Simulation summary

| Crystal | Symmetry | System | Method | Remark | Result | experiment |
|---|---|---|---|---|---|---|
| La3YO | Pm-3m | at a pressure of 0.5 GPa | r2SCAN+SOC | - | near-Fermi-level density of states (DOS, window half-width ≈ 0.2 eV) 0.785 states/eV per atom | - |
| Mg2CdZnO4 | I-42m | (001) biaxial strain, ε = +0.8% | DFT-r2SCAN | - | ΔE vs. the undeformed cell 0.408 meV/atom; half-trace of the in-plane stress tensor (compression negative) 0.628 GPa | - |
| BeZn3STe3 | R3m | - | MACE-MPA-0 (machine-learned potential) | - | ΔE_f -0.50 eV atom⁻¹ | - |
| LaMgPtGe2 | I-4m2 | - | DFT-r2SCAN | - | crystallographic density D_x 8.342 g/cc; mean NN distance 2.700 angstrom; lattice parameter a 4.253 angstrom; lattice constant c 11.08 angstrom; average nearest-neighbor distance at the 16-coordinate La site 3.376 angstrom | - |
| w-BN | P63mc | +2.25% shear strain between [11-20] and [1-100] | optB88-vdW | without LO-TO splitting | highest phonon wavenumber at q = 0 (without LO–TO splitting) 1122 cm⁻¹ | unstrained BN (hexagonal, AA' stacking, P63/mmc): highest zone-centre phonon = 1366 cm⁻¹ (Raman spectroscopy) |
| Sr4AsSbBr2 | P2/m | - | DFT-r2SCAN | - | static dielectric constant 13.1 | - |
| Al3NPAs | Imm2 | - | PET-OMAD-S (machine-learned potential) | - | atomic volume 17.1 Å^3/atom | - |
| ZrSe | P-6m2 | in the ZrTe lattice | DFT-r2SCAN | - | lowest Γ-point phonon frequency excluding acoustic modes (imaginary reported as negative) 124.1 cm⁻¹ | - |